DFT results

| crystal | symmetry | system | measured | functional | remark | result |
|---|---|---|---|---|---|---|
| Hg₃ZnSe₄ | P3m1 | - | - | PET-OMAD-S (machine-learned potential) | - | average volume per atom 27.1 Å3/atom |
| TlSe | Fm3̄m | - | - | GGA-PBE | - | average DOS within approximately ±0.2 eV of the Fermi level 0.582 states/eV per atom; mean carrier speed at the Fermi energy 7.482 10⁵ m/s |
| Ga₂SbBi | P4mm | - | - | LDA | - | heat of formation 0.06 eV per atom |
| ZnSnS₃ | P3m1 | started as Cm | - | PET-OMat-S+D3(BJ) (machine-learned potential) | - | average volume per atom 22.3 Å3/atom |
| CsRbCa₂Cl₆ | P4/mmm | - | - | GGA-PBE | doubtful: it includes the strain energy of another functional's geometry | heat of formation -2.29 eV per atom |
| NbTi₂MoN₄ | P4/mmm | at 2 GPa | - | GGA-PBEsol | - | average DOS within approximately ±0.2 eV of the Fermi level 0.528 states/eV per atom |
| Zr₅TaC₄ | P3m1 | at 3 GPa | - | GGA-PBE | - | average volume per atom 15.1 Å3/atom |
| cubic PbVO₃ | Pm3̄m | - | - | LDA | doubtful: a missing or small moment may come from starting with too little spin, or none | net magnetic moment μ 0.00 μB per atom |
| B2 ZrCu | - | - | ZrCu (amorphous): shear modulus = 31.3 GPa, Young's modulus = 85 GPa, Poisson's ratio = 0.39 (ultrasonic velocity) | PET-OMat-S (machine-learned potential) | - | polycrystalline shear modulus in the Voigt-Reuss-Hill approximation 23.69 GPa; polycrystalline Young's modulus (Hill) 66.48 GPa; C11 126.2 GPa; C12 108.3 GPa; C44 44.35 GPa; isotropic Poisson ratio (VRH) 0.403 |
| Pt2GeSi | Pmn21 | -1.5% biaxial strain in the (010) plane | - | AM05 | doubtful: the k-mesh, or the interpolation on it, may be too coarse | average DOS within approximately ±0.2 eV of the Fermi level 0.248 states/eV per atom |
| Ba₂TiSnO₆ | Amm2 | - | - | r²SCAN | - | calculated VBM–CBM gap 2.80 eV |
| GdPtAu3B | P6/mmm | - | - | PBE+U | - | average volume per atom 18.0 Å3/atom |
| Ge₂SSe₃ | - | 2D form | - | GGA-PBE | - | average nearest-neighbor distance 2.503 Å; thickness d from the bottommost to the topmost atom 3.158 Å; cell length a 3.579 Å; b-axis lattice constant 12.41 Å; ⟨d_NN⟩ (Ge site, 6-fold coordination) 2.548 Å |
| La₂RuAlO₆ | P4/mmm | at 4.5 GPa | - | GGA-PBEsol | - | relative change in volume ΔV/V_0 -2.020 % |
| Ge₂PtS₃Se₃ | - | 2D form, on the lattice of Sn2PtS3Se3 | - | r²SCAN | doubtful | ionization energy 6.19 eV |
| Sb₃AlPAs₃ | Pm | - | - | PET-OMAD-S (machine-learned potential) | without LO-TO splitting | highest-frequency Γ mode without LO–TO splitting 270 cm^-1 |
| SrSnHf₂O₆ | P4/mmm | at 2 GPa | - | PET-OMAD-S (machine-learned potential) | - | average volume per atom 13.6 Å3/atom |
| NbMoN₂ | P3̄m1 | -3% uniaxial strain along [0001] | - | PET-OMAD-S (machine-learned potential) | - | average volume per atom 10.1 Å3/atom |
| Nb2Ti3N5 | I4/mmm | +1% uniaxial strain along [100] | - | PET-OMat-S (machine-learned potential) | - | E_strained − E_unstrained 1.012 meV atom⁻¹; σ_uniaxial (tensile > 0) 3.127 GPa |
| SrTiGeO₅ | P2₁/c | -2.4% biaxial strain in the (001) plane | - | GGA-PBEsol | - | d_max from Sr to its first coordination shell 2.635 Å; lattice strain perpendicular to the (001) planes 1.736 % |
| MnSb₂F₁₂ | - | 2D form, +1.5% uniaxial strain in its plane, at right angles to a shortest lattice vector | - | HSE03 | - | electron affinity 5.48 eV |
| rhombohedral CsGeBr3 | R3m | +2% biaxial strain in the (0001) plane | - | GGA-PBE | - | calculated VBM–CBM gap 1.57 eV |
| Pt₃Al | Pm3̄m | - | - | revPBE | - | average DOS within approximately ±0.2 eV of the Fermi level 0.657 states/eV per atom; mean carrier speed at the Fermi energy 3.878 10⁵ m/s |
| CdGa₂O₄ spinel | - | - | band gap = 3.5 eV (powder, diffuse reflectance) | HSE06@PBE | - | calculated minimum vertical band gap 3.301 eV |
| Rb₂Au₂I₅Cl | Cm | - | - | r²SCAN | - | shortest center-to-vertex distance in the Cl coordination polyhedron 2.329 Å; d_max from Cl to its first coordination shell 2.329 Å |
| HfZrNbN₃ | P3m1 | - | - | r²SCAN | - | heat of formation -1.66 eV per atom |
| Sn4Ge2HfSiO16 | Fmmm | +2.4% shear strain between [001] and [010] | - | r²SCAN | - | direction-averaged hole mass m_h (harmonic mean) 1.907 m₀; E_strained − E_unstrained 1.067 meV atom⁻¹; shear stress 1.307 GPa |
| KScGa₈ | C2/m | - | - | optB88-vdW | doubtful: it includes the strain energy of another functional's geometry | heat of formation -0.21 eV per atom |
| TaNbP₂ | Pmm2 | - | - | PET-OMat-S (machine-learned potential) | - | bulk modulus B_0 195 GPa |
| Ba₂ZrRuO₆ | Fm3̄m | at 1.5 GPa | - | GGA-PBEsol | - | average DOS within approximately ±0.2 eV of the Fermi level 0.255 states/eV per atom; spin polarisation in the vicinity of the Fermi level -86.72 %; largest on-site spin moment 1.366 Bohr magnetons |
| Hf₂Zr₂VN₅ | R3̄m | - | - | WC | - | average DOS within approximately ±0.2 eV of the Fermi level 0.408 states/eV per atom |
| K₆BiAs | P4/mmm | - | - | HSE03 | - | calculated minimum vertical band gap 0.611 eV |